Relaxed structures from a DFT study of interstitial Ni in CeO2 (Fm-3m)

They can include metastable forms and reference structures, such as a clean host or a free molecule. Learned potentials proposed many of the starting structures, and made any amorphous part.

A periodic cell (Ce20NiO40, charge +4), relaxed in r2SCAN with forces of up to 0.19 eV/Å left:
61
Lattice="-2.7188 5.4377 8.1565 8.1565 5.4377 2.7188 -8.1565 5.4377 -2.7188" pbc="T T T"
O -6.775 6.787 -1.333
Ce -5.416 5.403 -0.068
Ce -2.723 2.719 -0.019
Ce -0.047 5.414 0.001
Ce -2.721 8.156 -0.021
O 1.402 4.076 1.244
O -4.083 4.099 1.304
O -4.134 6.789 1.327
O -1.421 6.834 1.345
O 1.331 9.525 1.293
O -1.347 9.56 1.343
O -1.39 4.114 1.406
O 1.311 6.797 1.436
O -3.973 9.543 1.356
O -6.966 7.166 1.509
Ce 0.078 2.811 2.53
Ce -5.277 8.237 2.646
Ce -2.771 5.486 2.657
Ce 2.76 5.46 2.68
Ce 8.128 5.469 2.748
Ni -8.159 8.155 2.699
Ce -0.043 8.198 2.694
Ce -2.723 10.882 2.672
O -6.982 9.349 3.729
O 1.516 4.271 3.917
O -9.352 9.145 3.89
O -1.41 6.768 4.039
O 4.104 6.823 4.047
O 1.348 9.649 4.036
O -4.026 12.214 4.04
O -4.169 6.788 4.065
O 6.82 6.817 4.112
O 1.356 6.968 4.088
O -4.137 9.536 4.079
O -1.429 9.537 4.052
O -1.012 3.908 4.242
O -1.181 12.399 4.389
Ce 0.071 5.636 5.348
Ce -2.761 8.118 5.444
Ce 2.755 8.194 5.393
Ce -5.441 10.868 5.446
Ce -0.076 10.675 5.488
Ce -2.887 13.513 5.472
O 1.006 12.403 6.595
O -1.363 9.343 6.749
O -6.827 9.495 6.724
O -1.354 6.662 6.801
O -4.08 6.776 6.814
O 1.422 6.774 6.783
O -4.111 9.488 6.79
O 1.405 9.543 6.797
O 4.163 9.524 6.772
O -6.817 12.189 6.775
O -4.19 12.206 6.762
O -1.522 12.04 6.919
Ce 0.038 8.114 8.142
Ce 2.765 10.823 8.18
Ce -0.085 13.501 8.309
O 1.384 12.197 9.431
O 1.414 9.478 9.492
O 4.128 9.524 9.51

A periodic cell (Ce20NiO40), relaxed in r2SCAN with forces of up to 0.24 eV/Å left:
61
Lattice="-2.7188 5.4377 8.1565 8.1565 5.4377 2.7188 -8.1565 5.4377 -2.7188" pbc="T T T"
O -6.79 6.792 -1.439
O -4.086 4.076 -1.345
Ce -2.722 2.715 -0.018
Ce -5.447 5.458 -0.014
Ce -2.724 8.157 -0.02
O -6.767 6.782 1.245
O 1.366 4.076 1.306
O -1.364 6.789 1.34
O -4.029 9.532 1.329
O -1.345 9.499 1.33
O -4.078 4.093 1.355
O -1.377 4.073 1.409
O -4.039 6.801 1.361
O 1.351 6.797 1.373
O 1.343 9.519 1.401
Ce 0.047 2.678 2.61
Ce -2.731 5.444 2.682
Ce 2.725 5.438 2.705
Ce -0.014 8.138 2.699
Ni -8.156 8.173 2.711
Ce -5.355 8.209 2.664
Ce -2.708 10.867 2.691
O 1.458 4.109 4.027
O -1.4 6.703 4.048
O 4.081 6.826 4.037
O 6.801 6.793 4.028
O -1.371 9.424 4.047
O -1.382 12.119 4.032
O -4.1 12.234 4.049
O -4.156 6.786 4.06
O 1.357 6.82 4.079
O -4.063 9.512 4.074
O 1.356 9.491 4.078
O -6.787 9.629 4.077
O -9.549 9.524 4.153
O -1.132 3.847 4.281
Ce -2.742 8.136 5.427
Ce 2.734 8.171 5.411
Ce -0.037 10.785 5.376
Ce -5.466 10.88 5.42
Ce 0.034 5.538 5.461
Ce -2.805 13.544 5.451
O 1.128 12.471 6.557
O -4.086 6.78 6.763
O -1.362 6.82 6.758
O 1.364 6.893 6.789
O -4.089 9.487 6.801
O -1.362 9.491 6.757
O 4.149 9.524 6.772
O 1.395 9.614 6.789
O -6.816 12.249 6.788
O -4.134 12.213 6.787
O -1.466 12.198 6.808
Ce 0.009 8.17 8.139
Ce -2.729 10.869 8.138
Ce 2.729 10.866 8.157
Ce -0.052 13.635 8.233
O 1.368 12.235 9.429
O 1.356 9.522 9.493
O 4.033 9.507 9.477
Ce 5.442 10.854 10.845

A periodic cell (Ce20NiO40, charge +3, atomic moments summing to 0.9 μB), relaxed in r2SCAN with forces of up to 0.12 eV/Å left:
61
Lattice="-2.7188 5.4377 8.1565 8.1565 5.4377 2.7188 -8.1565 5.4377 -2.7188" pbc="T T T"
O -6.812 6.758 -1.391
O -4.094 6.786 -1.348
Ce -2.719 2.702 -0.004
Ce -5.445 5.427 -0.017
Ce 0.008 5.427 0.012
Ce -2.718 8.134 -0.002
O -4.062 4.076 1.339
O -1.343 6.786 1.342
O -1.386 9.517 1.341
O 1.329 9.492 1.278
O -1.351 4.051 1.379
O 1.391 4.054 1.434
O 4.106 4.079 1.372
O -4.039 6.747 1.369
O -6.796 6.815 1.358
O 1.374 6.758 1.385
O 4.076 6.753 1.402
O -4.131 9.477 1.36
Ce -0.018 2.615 2.607
Ce -2.691 5.415 2.689
Ce 2.753 5.432 2.739
Ce -5.327 8.046 2.739
Ce -0.016 8.213 2.655
Ni -8.156 8.897 2.715
Ce -2.738 10.85 2.723
O -9.375 9.455 3.922
O -1.367 6.846 4.043
O 6.799 6.752 4.03
O -6.882 9.361 4
O 1.358 9.541 4.037
O -1.275 3.922 4.148
O -4.035 6.754 4.071
O 4.087 6.783 4.088
O 1.388 6.871 4.06
O -4.127 9.491 4.105
O -1.382 9.502 4.082
O -4.122 12.192 4.079
O -1.384 12.176 4.05
O 1.22 4.018 4.227
Ce 0 5.937 5.435
Ce 2.771 8.211 5.415
Ce 0 10.847 5.435
Ce -2.829 13.484 5.413
Ce -2.772 8.211 5.454
Ce -5.465 10.851 5.463
O -4.086 6.782 6.783
O 1.368 6.846 6.828
O -1.388 6.871 6.809
O -6.805 9.489 6.772
O -4.094 9.514 6.812
O -1.358 9.54 6.833
O 1.382 9.502 6.787
O 4.126 9.491 6.765
O -4.118 12.184 6.783
O 1.384 12.176 6.819
O -1.361 12.253 6.793
Ce 2.738 10.852 8.147
Ce 0.016 8.213 8.215
Ce 0.018 13.49 8.262
O 4.131 9.476 9.509
Ce 5.404 10.869 10.849

A periodic cell (Ce39NiO78, charge +2, atomic moments summing to 1.9 μB), relaxed in r2SCAN:
118
Lattice="-8.1565 5.4377 8.1565 -8.1565 -8.1565 5.4377 8.1565 5.4377 8.1565" pbc="T T T"
Ce -0.005 -0.005 0.006
O -1.377 -1.343 1.38
Ce -2.713 0.004 2.714
O -4.078 -4.061 4.083
O -1.372 -1.354 4.088
O -4.084 -1.321 4.087
O -1.365 1.356 4.054
O 1.36 1.355 4.071
O -4.154 1.544 4.155
Ce -5.435 -5.433 5.444
Ce -2.712 -2.72 5.446
Ce 0.001 -0.008 5.438
Ni -5.437 2.719 5.439
Ce 2.719 2.719 5.438
Ce -2.587 2.763 5.395
Ce -5.481 -0.132 5.482
O -4.151 4.008 6.614
O -4.264 1.437 6.719
O -6.721 3.894 6.722
O -6.789 -6.813 6.783
O -6.785 -4.111 6.795
O -4.071 -4.081 6.8
O -6.801 -1.435 6.811
O -4.069 -1.355 6.819
O -1.356 -1.365 6.811
O -1.403 1.36 6.79
O 1.327 1.364 6.792
O -1.364 4.098 6.806
O 1.36 4.079 6.807
O 4.079 4.083 6.805
O -6.895 1.26 6.894
Ce -8.129 -5.441 8.135
Ce -5.431 -2.743 8.182
Ce -8.173 -0.017 8.179
Ce -2.717 -0.008 8.162
Ce 0.002 2.721 8.166
Ce 2.719 5.425 8.159
Ce -5.479 2.678 8.287
O -9.437 -4.072 9.508
O -6.759 -4.083 9.521
O -4.044 -4.083 9.521
O -9.511 -1.352 9.531
O -6.782 -1.367 9.537
O -4.066 -1.364 9.528
O -1.362 -1.353 9.502
O -4.07 1.341 9.495
O -9.525 1.375 9.531
O -1.363 1.358 9.505
O 1.353 1.362 9.514
O -6.82 4.081 9.508
O -4.079 4.078 9.471
O -1.356 4.091 9.518
O 1.35 4.08 9.525
O 4.071 4.094 9.53
O -6.804 1.354 9.592
Ce -8.13 -2.703 10.881
Ce -2.719 -2.71 10.876
Ce -10.862 0.027 10.875
Ce -5.434 -0.013 10.902
Ce -0.006 0.001 10.868
Ce -8.176 2.72 10.9
Ce -2.711 2.719 10.869
Ce 2.717 2.714 10.87
Ce -0.008 5.429 10.878
Ce -5.437 5.45 10.873
O -12.213 -1.357 12.237
O -9.508 -1.35 12.246
O -4.07 -1.364 12.244
O -1.346 -1.365 12.226
O 1.36 1.342 12.231
O -4.073 1.362 12.2
O -1.356 1.353 12.218
O -6.804 4.083 12.226
O -4.084 4.079 12.205
O -1.366 4.069 12.224
O 1.339 4.076 12.232
O -4.078 6.797 12.226
O -1.354 6.778 12.227
O -6.79 -1.36 12.265
O -9.518 1.366 12.252
O -6.802 1.357 12.27
O 1.432 6.867 12.419
Ce -10.866 -2.71 13.592
Ce -8.163 0 13.602
Ce -2.699 -0.001 13.57
Ce -5.44 2.732 13.568
Ce -0.013 2.692 13.595
Ce -2.744 5.422 13.589
Ce -0.131 8.113 13.637
O -12.224 -1.362 14.945
O -1.34 -1.376 14.933
O -1.349 1.344 14.939
O -4.07 1.364 14.878
O -6.809 4.083 14.943
O -4.092 4.086 14.933
O -1.364 4.072 14.94
O -4.115 6.802 14.95
O -9.519 -1.371 14.952
O -6.796 -1.359 14.999
O -4.055 -1.362 14.962
O -9.512 1.361 14.965
O -6.804 1.378 14.975
O -1.437 6.791 14.962
O -1.353 9.52 14.978
Ce -5.395 0.041 16.184
Ce -10.876 -0.002 16.305
Ce -8.158 2.727 16.308
Ce -2.701 2.737 16.292
Ce -5.444 5.462 16.288
Ce -2.746 8.16 16.335
O -3.98 1.458 17.576
O -9.471 1.359 17.68
O -6.806 4.073 17.651
O -4.074 4.154 17.659
O -4.089 6.83 17.675
O -6.611 1.282 17.752
Ce -5.394 2.851 18.988
O -6.79 4.04 20.383

A periodic cell (Ce39NiO78, charge +4), relaxed in r2SCAN:
118
Lattice="-8.1565 5.4377 8.1565 -8.1565 -8.1565 5.4377 8.1565 5.4377 8.1565" pbc="T T T"
O -1.327 -1.265 1.383
Ce -2.706 0.082 2.76
O -4.119 -4.05 4.059
O -4.072 -1.346 4.072
O -1.352 -1.317 4.073
O -4.058 1.357 4.082
O -1.345 1.436 4.092
O 1.378 1.358 4.096
Ce -8.113 -8.093 5.439
Ce -2.71 -2.684 5.429
Ce -5.396 0.017 5.41
Ce 0.012 0.024 5.437
Ce 2.721 2.737 5.423
Ce -5.457 -5.427 5.48
Ce -2.718 2.74 5.464
O -6.811 1.382 6.75
O -6.792 -6.788 6.822
O -6.803 -4.079 6.832
O -4.079 -4.07 6.783
O -6.686 -1.355 6.781
O -4.013 -1.352 6.783
O -1.299 -1.349 6.782
O -4.079 1.378 6.794
O -1.337 1.36 6.797
O 1.416 1.353 6.812
O -6.793 4.081 6.792
O -4.064 4.081 6.826
O -1.336 4.063 6.814
O 1.369 4.079 6.811
O 4.048 4.18 6.76
Ce -5.411 -2.737 8.142
Ce -7.984 -0.046 8.062
Ce -2.719 0.014 8.136
Ce 5.439 3.123 8.145
Ce -8.155 -5.421 8.158
Ce -5.437 2.735 8.164
Ce -0.007 2.724 8.171
Ce -2.722 5.415 8.195
O -9.881 -0.902 9.156
O -9.748 1.481 9.279
O -4.066 -4.086 9.497
O -9.482 -3.906 9.541
O -6.902 -1.402 9.51
O -4.138 -1.353 9.498
O -1.419 -1.349 9.498
O -6.86 1.357 9.496
O -4.104 1.361 9.501
O -1.364 1.364 9.518
O -6.79 4.085 9.518
O -1.359 4.075 9.489
O 1.36 4.096 9.519
O 4.058 4.142 9.538
O -6.757 -4.113 9.563
O 1.373 1.382 9.561
O -4.082 4.08 9.562
Ce -2.728 -2.658 10.819
Ce 0.024 5.449 10.838
Ce -5.448 0.002 10.859
Ce -0.04 0.005 10.903
Ce -2.729 2.693 10.854
Ce -8.159 2.769 10.866
Ce 2.674 2.774 10.925
Ce -5.439 5.448 10.893
Ce -8.088 -2.785 10.951
Ce -10.968 -0.04 11.049
O -9.517 -1.386 12.141
O -1.35 4.081 12.137
O -6.8 -1.353 12.238
O -4.087 -1.321 12.22
O -1.37 -1.346 12.231
O -4.128 1.349 12.205
O -9.534 1.373 12.165
O -6.834 1.37 12.202
O -1.394 1.36 12.236
O -6.828 4.064 12.208
O 1.38 4.094 12.211
O -1.317 6.818 12.234
O 1.383 6.825 12.208
O 1.346 1.376 12.252
O -4.09 4.048 12.337
O -4.065 6.79 12.312
O -12.244 -1.352 12.354
Ce -2.63 5.389 13.421
Ce -5.519 2.65 13.513
Ce 0.048 8.199 13.533
Ce -5.462 -2.645 13.601
Ce -8.18 0.007 13.58
Ce -2.723 0.015 13.584
Ce 0.011 2.693 13.58
O -1.223 3.943 14.825
O -9.52 -1.351 14.92
O -6.804 -1.343 14.935
O -6.833 1.34 14.915
O -9.533 1.366 14.915
O -4.113 1.538 14.93
O -6.692 4.05 14.94
O -1.329 9.543 14.906
O -12.238 -1.358 15.03
O -4.081 -1.276 14.957
O -1.35 -1.343 14.954
O -1.391 1.298 14.983
O -1.425 6.543 15.013
O -3.849 6.915 15.183
O -3.715 4.534 15.322
Ce -10.877 0.017 16.298
Ce -5.441 0.023 16.309
Ce -8.184 2.708 16.29
Ce -2.719 2.657 16.316
Ni -2.72 5.885 16.312
Ce -5.613 5.39 16.405
O -9.504 1.37 17.64
O -4.015 6.547 17.605
O -4.055 1.293 17.661
O -6.803 1.358 17.657
O -6.91 4.078 17.681
O -4.216 3.944 17.817
Ce -5.451 2.7 19.062
O -6.803 4.104 20.413

A periodic cell (Ce39NiO78), relaxed in r2SCAN with forces of up to 0.12 eV/Å left:
118
Lattice="-8.1565 5.4377 8.1565 -8.1565 -8.1565 5.4377 8.1565 5.4377 8.1565" pbc="T T T"
O -1.371 -1.368 1.368
Ce -2.719 -0.007 2.717
O -4.078 -4.075 4.074
O -4.076 -1.364 4.072
O -1.357 -1.37 4.082
O -1.332 1.336 4.067
O -4.074 1.364 4.078
O 1.37 1.353 4.073
Ni -5.34 3.154 5.286
Ce -2.717 -2.721 5.438
Ce -5.436 -0.023 5.436
Ce 0.017 -0.022 5.436
Ce -2.612 2.68 5.425
Ce 2.719 2.716 5.424
Ce -5.438 -5.41 5.454
O -4.166 3.982 6.703
O -6.787 -6.793 6.797
O -6.793 -4.077 6.794
O -4.078 -4.085 6.797
O -6.799 -1.366 6.795
O -4.075 -1.387 6.793
O -1.352 -1.376 6.796
O -4.066 1.31 6.797
O -1.327 1.344 6.794
O -6.804 1.356 6.804
O 1.368 1.357 6.792
O -6.858 4.105 6.841
O -1.373 4.075 6.803
O 1.346 4.072 6.788
O 4.054 4.075 6.789
Ce -8.143 -5.444 8.139
Ce -2.727 -0.009 8.147
Ce 2.715 5.418 8.132
Ce -5.438 -2.721 8.157
Ce -8.162 -0.008 8.153
Ce -5.461 2.699 8.199
Ce 0.006 2.722 8.163
Ce -2.718 5.432 8.155
O -9.479 -4.092 9.51
O -6.782 -4.083 9.509
O -4.069 -4.082 9.509
O -9.518 -1.364 9.518
O -6.798 -1.368 9.51
O -4.087 -1.363 9.509
O -1.369 -1.357 9.509
O -6.812 1.345 9.53
O -9.523 1.36 9.517
O -4.084 1.353 9.522
O -1.367 1.369 9.51
O 1.355 1.37 9.51
O -6.801 4.072 9.55
O -4.075 4.082 9.486
O -1.356 4.08 9.518
O 1.359 4.076 9.509
O 4.071 4.079 9.508
Ce -8.152 -2.716 10.864
Ce -2.726 -2.715 10.867
Ce -10.86 0.019 10.866
Ce -5.439 -0.006 10.876
Ce -0.026 0.029 10.867
Ce -8.161 2.718 10.879
Ce -2.722 2.722 10.867
Ce 2.715 2.722 10.873
Ce -5.438 5.443 10.869
Ce 0.001 5.438 10.88
O -9.515 -1.36 12.226
O -6.802 -1.365 12.221
O -4.083 -1.365 12.22
O -1.368 -1.352 12.218
O -12.226 -1.346 12.25
O -9.518 1.354 12.231
O -6.799 1.355 12.237
O -4.079 1.358 12.218
O -1.364 1.364 12.223
O 1.354 1.384 12.233
O -6.794 4.074 12.243
O -4.08 4.075 12.216
O -1.364 4.076 12.235
O 1.355 4.08 12.229
O -4.078 6.793 12.231
O -1.369 6.788 12.23
O 1.376 6.788 12.236
Ce -8.17 -0.007 13.58
Ce -2.708 -0.005 13.573
Ce -5.436 2.718 13.579
Ce -0.005 2.723 13.593
Ce -2.725 5.426 13.591
Ce -0.061 8.143 13.613
O -9.522 -1.366 14.943
O -6.803 -1.373 14.922
O -4.075 -1.378 14.923
O -1.36 -1.361 14.947
O -9.519 1.35 14.947
O -4.077 1.348 14.906
O -1.354 1.348 14.942
O -6.806 1.353 14.948
O -6.792 4.072 14.95
O -4.086 4.076 14.941
O -1.364 4.07 14.948
O -4.084 6.795 14.945
O -12.234 -1.359 14.955
O -1.38 6.785 14.96
O -1.407 9.512 14.954
Ce -5.43 -0.032 16.186
Ce -10.876 -0.008 16.304
Ce -8.159 2.709 16.311
Ce -2.723 2.703 16.309
Ce -5.438 5.458 16.288
Ce -2.733 8.159 16.315
Ce -0.006 10.864 16.31
O -4.052 1.348 17.629
O -6.74 1.3 17.729
O -9.506 1.362 17.665
O -6.822 4.106 17.658
O -4.081 4.128 17.665
O -4.084 6.813 17.667
Ce -5.46 2.923 19.042
O -6.807 4.145 20.393

A periodic cell (Ce39NiO78, charge +1, atomic moments summing to 1 μB), relaxed in r2SCAN:
118
Lattice="-8.1565 5.4377 8.1565 -8.1565 -8.1565 5.4377 8.1565 5.4377 8.1565" pbc="T T T"
Ce -0.006 -0.002 0.005
O -1.358 -1.351 1.362
Ce -2.72 -0.001 2.72
O -4.073 -4.054 4.08
O -4.075 -1.355 4.079
O -1.356 -1.358 4.081
O -4.074 1.351 4.076
O -1.339 1.352 4.074
O 1.365 1.363 4.071
Ce -2.719 -2.707 5.441
Ce -5.438 -0.011 5.437
Ce 0.014 -0.011 5.436
Ce -2.63 2.685 5.439
Ce 2.719 2.73 5.423
Ni -5.438 3.335 5.44
Ce -5.438 -5.388 5.468
O -6.797 -6.791 6.793
O -6.795 -4.071 6.802
O -4.08 -4.072 6.803
O -6.801 -1.362 6.802
O -4.075 -1.363 6.801
O -1.353 -1.369 6.802
O -6.801 1.346 6.802
O -4.074 1.345 6.804
O -1.336 1.349 6.8
O 1.365 1.368 6.788
O -6.77 4.026 6.77
O -4.106 4.027 6.769
O -1.357 4.082 6.804
O 1.36 4.082 6.793
O 4.078 4.082 6.793
Ce -8.148 -5.438 8.148
Ce 2.72 5.428 8.141
Ce -5.438 -2.708 8.167
Ce -8.154 -0.006 8.153
Ce -2.721 -0.005 8.154
Ce -5.437 2.684 8.246
Ce 0.008 2.731 8.164
Ce -2.713 5.436 8.161
O -9.512 -4.077 9.51
O -6.798 -4.074 9.514
O -4.076 -4.073 9.513
O -9.513 -1.355 9.514
O -6.795 -1.356 9.518
O -4.08 -1.356 9.519
O -1.362 -1.355 9.513
O -9.509 1.373 9.518
O -6.799 1.355 9.539
O -4.076 1.354 9.539
O -1.367 1.373 9.519
O 1.357 1.386 9.511
O -6.801 4.085 9.518
O -4.074 4.084 9.519
O -1.36 4.087 9.517
O 1.359 4.088 9.514
O 4.079 4.087 9.513
Ce -8.152 -2.709 10.871
Ce -2.723 -2.708 10.872
Ce -10.839 0.048 10.872
Ce -5.438 -0.005 10.895
Ce -0.036 0.047 10.872
Ce -8.155 2.729 10.885
Ce -2.72 2.729 10.886
Ce 2.719 2.733 10.879
Ce 0.001 5.437 10.877
Ce -5.438 5.453 10.878
O -9.516 -1.354 12.231
O -6.8 -1.359 12.23
O -4.077 -1.358 12.23
O -1.361 -1.354 12.232
O -12.22 -1.302 12.248
O -9.51 1.369 12.235
O -6.797 1.362 12.245
O -4.077 1.362 12.246
O -1.364 1.368 12.234
O 1.354 1.384 12.238
O -6.794 4.082 12.234
O -4.081 4.082 12.234
O -1.363 4.08 12.239
O 1.356 4.083 12.234
O -4.084 6.8 12.229
O -1.381 6.789 12.23
O 1.354 6.787 12.232
Ce -8.164 -0.001 13.589
Ce -2.712 -0.001 13.59
Ce -5.437 2.721 13.591
Ce 0 2.731 13.598
Ce -2.733 5.427 13.593
Ce -0.089 8.122 13.595
O -12.235 -1.354 14.95
O -9.523 -1.362 14.946
O -6.801 -1.364 14.933
O -4.074 -1.365 14.935
O -1.352 -1.362 14.946
O -6.795 4.079 14.95
O -4.084 6.806 14.944
O -9.516 1.359 14.954
O -6.804 1.36 14.956
O -4.071 1.36 14.956
O -1.359 1.359 14.955
O -4.081 4.078 14.952
O -1.367 4.069 14.958
O -1.382 6.786 14.957
O -1.362 9.519 14.959
Ce -5.438 -0.033 16.227
Ce -10.883 0 16.305
Ce -8.164 2.713 16.307
Ce -2.712 2.712 16.308
Ce -5.438 5.486 16.274
Ce -2.727 8.169 16.32
O -6.768 1.31 17.702
O -4.106 1.311 17.704
O -9.518 1.361 17.668
O -6.813 4.136 17.655
O -4.061 4.137 17.654
O -4.075 6.824 17.668
Ce -5.437 3.04 19.029
O -6.813 4.135 20.402

A periodic cell (Ce39NiO78, charge +3, atomic moments summing to 1 μB), relaxed in r2SCAN:
118
Lattice="-8.1565 5.4377 8.1565 -8.1565 -8.1565 5.4377 8.1565 5.4377 8.1565" pbc="T T T"
O -1.359 -1.38 1.361
Ce -2.689 -0.042 2.7
O -3.92 1.194 4.008
O -4.073 -4.157 4.072
O -4.059 -1.479 4.076
O -1.338 -1.388 4.087
O -1.247 1.337 4.072
O 1.419 1.362 4.075
Ce -2.688 -2.766 5.441
Ce -5.328 -0.157 5.409
Ce 0.051 -0.034 5.439
Ce -2.56 2.606 5.403
Ni -5.438 2.719 5.438
Ce 2.719 2.719 5.437
Ce -5.435 -5.41 5.457
O -6.569 1.684 6.633
O -4.398 3.848 6.628
O -4.044 1.326 6.678
O -6.788 -6.767 6.804
O -4.071 -4.083 6.804
O -6.785 -4.03 6.797
O -4.043 -1.398 6.804
O -1.333 -1.387 6.809
O -6.786 -1.264 6.812
O -1.312 1.32 6.801
O 1.392 1.347 6.799
O -1.451 4.058 6.804
O 1.305 4.069 6.79
O 4.019 4.076 6.799
Ce -8.133 -5.426 8.139
Ce 2.708 5.405 8.136
Ce -5.445 -2.719 8.176
Ce -8.189 -0.024 8.2
Ce -2.707 -0.014 8.157
Ce 0.008 2.708 8.162
Ce -5.474 2.759 8.332
O -9.585 -4.085 9.492
O -6.834 -4.074 9.519
O -4.111 -4.066 9.513
O -9.52 -1.366 9.499
O -6.827 -1.365 9.535
O -4.105 -1.339 9.504
O -1.385 -1.332 9.505
O -9.537 1.331 9.532
O -6.835 1.345 9.475
O -4.093 1.374 9.523
O -1.381 1.38 9.512
O 1.352 1.364 9.508
O 4.069 4.048 9.508
O -4.056 4.112 9.472
O -1.347 4.098 9.53
O 1.345 4.062 9.508
O -6.795 4.091 9.593
Ce -0.026 5.404 10.846
Ce -8.171 -2.729 10.883
Ce -2.769 -2.685 10.874
Ce -10.884 -0.024 10.877
Ce -5.448 -0.012 10.891
Ce -0.031 0.047 10.872
Ce -8.176 2.713 10.899
Ce -2.717 2.723 10.886
Ce 2.716 2.691 10.856
Ce -5.427 5.47 10.895
O -9.523 -1.375 12.233
O -4.098 -1.355 12.206
O -1.38 -1.33 12.225
O 1.341 -1.24 12.237
O -9.516 1.329 12.239
O -6.797 1.355 12.22
O -4.078 1.363 12.249
O -1.36 1.39 12.23
O 1.355 1.438 12.241
O -4.064 4.088 12.216
O -1.352 4.094 12.236
O 1.368 4.164 12.215
O -4.024 6.806 12.242
O -1.267 6.817 12.227
O -12.242 -1.445 12.254
O -6.811 -1.37 12.253
O -6.777 4.073 12.264
O 1.68 7.027 12.404
Ce -10.849 -2.685 13.623
Ce -0.03 -2.676 13.613
Ce -8.158 -0.004 13.583
Ce -2.7 0.005 13.57
Ce -5.428 2.73 13.578
Ce 0.009 2.743 13.592
Ce -2.705 5.448 13.586
Ce -0.158 8.27 13.628
O -9.528 -1.379 14.939
O -4.081 -1.372 14.876
O -6.782 1.344 14.947
O -1.339 1.388 14.936
O -4.049 4.084 14.934
O -6.82 -1.393 14.997
O -12.221 -1.343 14.961
O -1.36 -1.339 14.952
O -9.495 1.339 14.958
O -4.041 1.374 14.994
O -6.771 4.057 14.965
O -1.356 4.085 14.97
O -4.042 6.794 14.95
O -1.29 6.804 14.977
O -1.471 9.538 14.959
O 1.201 9.682 15.024
Ce -5.402 -0.04 16.137
Ce -10.884 0.011 16.307
Ce -8.168 2.733 16.312
Ce -2.687 2.743 16.269
Ce -5.43 5.438 16.293
Ce -2.743 8.145 16.33
O -9.563 1.399 17.668
O -4.089 3.983 17.657
O -6.832 4.117 17.666
O -4.09 6.749 17.672
O -4.306 1.035 17.836
O -6.831 1.392 17.792
Ce -5.547 2.876 19.06

A periodic cell (Ce39NiO78, charge +6), relaxed in r2SCAN:
118
Lattice="-8.1565 5.4377 8.1565 -8.1565 -8.1565 5.4377 8.1565 5.4377 8.1565" pbc="T T T"
Ce -2.606 -0.025 3.13
O -4.074 1.41 4.012
O -4.11 -4.066 4.132
O -1.284 -1.411 4.121
O -1.293 1.4 4.119
O 1.363 1.374 4.075
O -4.066 -1.353 4.215
Ce 2.66 2.641 5.352
Ce -5.466 -5.434 5.473
Ce -2.738 -2.761 5.534
Ce -5.447 0.018 5.48
Ce 0.048 0.004 5.516
Ce -2.733 2.787 5.461
O 1.342 4.024 6.705
O -6.971 -6.797 6.791
O -6.786 -4.064 6.818
O -6.789 -1.343 6.801
O -1.358 -1.348 6.842
O 1.357 1.347 6.809
O -6.79 1.358 6.816
O -4.074 1.372 6.762
O -1.372 1.37 6.803
O -6.711 4.08 6.782
O -4.049 4.101 6.79
O -1.358 4.103 6.78
O -4.09 -4.085 6.861
O -4.081 -1.357 6.917
O 4.398 4.504 7.123
Ce -8.147 0.008 8.148
Ce -5.418 2.708 8.136
Ce -0.073 2.696 8.146
Ce -8.009 5.355 8.058
Ce -8.141 -5.356 8.175
Ce -5.447 -2.706 8.191
Ce -2.725 0.016 8.169
O 6.474 4.508 9.203
O -6.837 -4.083 9.481
O -9.544 -4.024 9.497
O -9.532 -1.277 9.511
O -6.799 -1.35 9.496
O -4.085 1.357 9.476
O -1.365 1.362 9.49
O -9.476 1.519 9.524
O -6.906 4.036 9.515
O -4.147 4.088 9.502
O -1.425 4.091 9.493
O 1.243 4.077 9.507
O -4.093 -4.118 9.621
O -1.321 -1.357 9.597
O -6.769 1.338 9.56
O 1.345 1.37 9.554
O 3.989 3.928 9.605
O 4.038 5.348 9.561
O -4.072 -1.366 9.708
Ce -2.625 -2.808 10.727
Ce -8.238 -2.679 10.814
Ce 0.042 0.049 10.811
Ce -5.468 0.051 10.837
Ce -2.738 2.789 10.812
Ce -10.9 0.049 10.905
Ce -8.084 2.652 10.95
Ce -5.463 5.427 10.872
Ce -0.039 5.444 10.887
Ce 2.634 2.657 10.994
O -12.287 -1.325 12.24
O -9.559 -1.339 12.225
O -6.857 -1.337 12.169
O -4.11 1.434 12.166
O -1.308 1.4 12.164
O -4.082 4.098 12.223
O -1.36 4.096 12.225
O 1.366 4.088 12.243
O -4.113 6.774 12.21
O -1.377 6.791 12.223
O 1.363 6.814 12.233
O -9.524 1.357 12.251
O -6.805 1.37 12.253
O 1.351 1.355 12.264
O -6.777 4.084 12.251
O -1.632 -1.591 12.502
O -4.12 -1.232 12.979
Ce -5.847 -2.758 13.484
Ce -2.686 0.423 13.544
Ce -10.903 -2.692 13.575
Ce -8.207 0.035 13.61
Ce -5.46 2.777 13.606
Ce 0.032 2.792 13.616
Ce -2.721 5.431 13.566
Ce 0.023 8.116 13.564
Ni -2.842 -2.385 13.717
O -1.227 9.398 14.826
O -12.305 -1.36 14.95
O -9.526 -1.352 14.949
O -6.756 -1.322 14.948
O -9.532 1.357 14.943
O -4.08 6.946 14.925
O -2.107 -1.225 14.986
O -6.82 1.391 14.971
O -4.111 1.38 14.973
O -1.312 1.435 14.968
O -6.785 4.099 14.961
O -4.082 4.139 14.959
O -1.358 4.087 14.95
O -1.361 6.738 14.953
Ce -2.644 8.066 16.246
Ce -10.895 -0.037 16.304
Ce -8.142 2.741 16.302
Ce -2.737 2.803 16.338
Ce -5.422 5.481 16.333
Ce -5.515 0.103 16.384
O -9.514 1.351 17.592
O -6.793 1.382 17.661
O -4.105 1.413 17.677
O -6.776 4.122 17.653
O -4.07 4.134 17.68
O -4.073 6.85 17.688
Ce -5.418 2.764 19.018
O -6.888 4.089 20.353
